First-principles data

DFT (r2SCAN) predicts that Ni5 Sc1 in F-43m, no. 216 (-0.8% biaxial strain in the (111) plane) has a volume of 11.9 Å³ per atom. In the lab, unstrained Ni5 Sc1 (P6/mmm) shows a volume of 12.34 Å³/atom (diffraction).
DFT-PBEsol predicts that Al5 Sb3 Te3 in Pmm2, no. 25 has a volume of 30.4 Å³ per atom.
hybrid DFT (HSE06) gives Cd1 Cl6 Rh1 Tl1 in P312, no. 149 (+1% biaxial strain in the (10-10) plane) a volume of 29.6 Å³ per atom.
DFT-PBEsol gives Cs1 In1 S2 in C2/c, no. 15 a volume of 34.3 Å³ per atom.
DFT-PBEsol predicts that Ga3 In1 P4 in R3m, no. 160 has a volume of 21.4 Å³ per atom.
r²SCAN+SOC predicts that Li1 Ta2 in P2<sub>1</sub>/m, no. 11 (at 5 GPa) has a volume of 16.8 Å³ per atom.
GFN1-xTB (tight binding) gives Ge1 Si2 in C2/m, no. 12 a volume of 22.7 Å³ per atom.
DFT-PBEsol gives Y3 Zn2 in Cmmm, no. 65 a volume of 24.4 Å³ per atom.